Calculated properties

1. In4AsP3 [Amm2]: r²SCAN volume 26.4 Å³ per atom
2. N₂ScY [No. 123], neutral vacancy on the nitrogen sublattice (V_N) (next to 2 Sc and 4 Y), 32-atom cell, μi = μi(pure element): SevenNet-l3i5 (machine-learned potential) formation energy 2.90 eV
3. WMoSe3S, sheet: LDA (remark: doubtful) electron affinity 3.67 eV
4. GaGeNaO₆Si [No. 5]: revPBE+D3(BJ) calculated band gap 3.72 eV
5. ordered Sc₀.₆In₀.₄N [No. 166], tin-for-indium substitution (Sn_In), 1-in-6 replacement: PET-OMat-S (machine-learned potential) substitution energy 0.61 eV
6. Cd2SSe [R3m], (11-20) surface, 8.4 Å film: HSE06@PBE calculated band gap 2.37 eV
7. (112̄0)-oriented AlCdInO₄ surface [No. 160], 6.7 Å thick layer: PBE surface energy 0.74 J/m²
8. PdNi3 [P21/m], (010) surface, 5.4 Å film: MEAM (force field) surface energy 1.85 J/m²
9. AlAsInSb [No. 160]: r²SCAN calculated widest gap near the Fermi level 0.248 eV, calculated gap between filled and empty levels 0.248 eV
10. rock-salt CNb: PBEsol density of states within about 0.4 eV of the Fermi level 0.374 states/eV per atom
11. Cd2Hg3Se2Te3 [Cm]: Stillinger-Weber (force field) (remark: without LO-TO splitting) highest zone-center phonon frequency 234 cm⁻¹
12. S₃Sb₂ [No. 12], neutral vacancy on the antimony sublattice (V_Sb) (5-fold site), supercell of 30 atoms, under antimony-rich conditions: PBE+D3(BJ) formation energy 1.80 eV
13. (001)-oriented cristobalite O₂Si surface [No. 92], 5.3 Å thick layer: PBE0@PBE calculated smallest direct gap 6.125 eV [observed: bulk O2Si (P42/mnm): optical gap = 8.75 eV (single crystal, 290 K, optical absorption threshold)]
14. (112̄0)-oriented CaSSrTe surface [No. 160], 6.6 Å thick layer: PBE ionization potential 4.04 eV
15. GaSSeTl [No. 69]: PBE hole mass (harmonic mean over directions) 0.694 m_e, highest zone-centre vibration of the computed cell 341.5 cm⁻¹
16. Te₂Zr [No. 164], bismuth-for-tellurium substitution (Bi_Te), -0.75% (0001) epitaxial strain, dopant fraction 1/18: PBE+D3(BJ) lattice constant a 3.846 Å, lattice constant c 6.575 Å, mean distance from the doped site to its 3 nearest neighbours 3.015 Å, change in volume per atom 0.136 %